Simulation summary

- ZrTa3Nb4N8 (P3m1), -0.5% biaxial strain in the (0001) plane: LAK density of states within about 0.4 eV of the Fermi level 0.210 states/eV per atom
- K₅AuAs₂ (P6₃/mmc, No. 194): HSE06@PBE calculated band gap 1.0 eV
- In8Te2Se5S (P3m1): PET-MAD-S 1.6+D3(BJ) (machine-learned potential) bulk modulus 28 GPa
- NaVO₂ (C2/m, No. 12), +1.6% biaxial strain in the (100) plane: GGA-PBEsol lattice constant a 5.032 Å, lattice constant b 2.951 Å, lattice constant c 5.789 Å, density 4.312 g/cm³, mean distance to the nearest neighbour 2.099 Å, shortest distance from Na to its first shell of neighbours 2.337 Å [measured: NaVO2 (C2/m): a = 5.222, b = 2.975, c = 5.649 Å (powder, 20 K, diffraction, on the paper's own axes)]
- BaPbTi₂O₆ (I4mm, No. 107), -1% biaxial strain in the (110) plane: GGA-PBE static dielectric constant 43
- GeSi₂N₄ (R3m, No. 160): AM05 electron effective mass 0.37 m_e
- Cd4HgSe5 (P3m1), +2.4% biaxial strain in the (0001) plane: r²SCAN volume 30 Å³/atom
- Cd₂HfSnO₆ (C2/m, No. 12): DFT-LDA bulk modulus 200 GPa
- Au2ZnGeS4 (I-42m), at 3 GPa: GGA-PBEsol (remark: doubtful) lattice constant c 11.54 Å
- MnFeAs (P-62m), +2% biaxial strain in the (0001) plane, other dimensions held: GGA-PBEsol magnetic moment 1.5 μB/atom
- Pt₂SSe₃ (P3m1, No. 156), -1.2% uniaxial strain along [11-20]: PBE+D3(BJ) mean transverse strain 0.489 %
- CdZnO₂ (P3m1, No. 156), -1% uniaxial strain along [0001]: r²SCAN calculated band gap 0.2 eV
- In2Ga2N3As (Pm): GGA-PBE volume 17 Å³/atom
- Y₂O₂Se (P3̄m1, No. 164): GGA-PBE volume 18 Å³/atom
- Zn₃InAlO₆ (R3m, No. 160), +1% uniaxial strain along [0001]: r²SCAN (remark: without LO-TO splitting) highest zone-center phonon 684 cm-1
- Zn₃GeO₄ (R3m, No. 160): rev-vdW-DF2 volume 12 Å³/atom
- Cd₂VO₄ (P4₃22, No. 95): r²SCAN magnetic moment 0.1 μB/atom
- ScIn₄Al₃N₈ (Pm, No. 6): r²SCAN volume 13 Å³/atom
- GeSiO₄ (C2/m, No. 12): revTPSS calculated band gap 3.2 eV
- RbZn2BO3Cl2 (R32): r²SCAN hole mass (harmonic mean over directions) 1.996 m_e
- HfMoCN (P3m1, No. 156), -1% biaxial strain in the (0001) plane: GGA-PBEsol strain normal to the (0001) plane 0.331 %
- Zn₂SnGeO₆ (R3, No. 146), -2.4% biaxial strain in the (0001) plane: optB88-vdW calculated smallest direct gap 1.772 eV
- orthorhombic ZnSiN₂, -2% uniaxial strain along [001]: PBE+D3 volume 10 Å³/atom
- PtNi₃Al₄ (R3, No. 146), at 6 GPa: GGA-PBEsol change in volume -3.157 %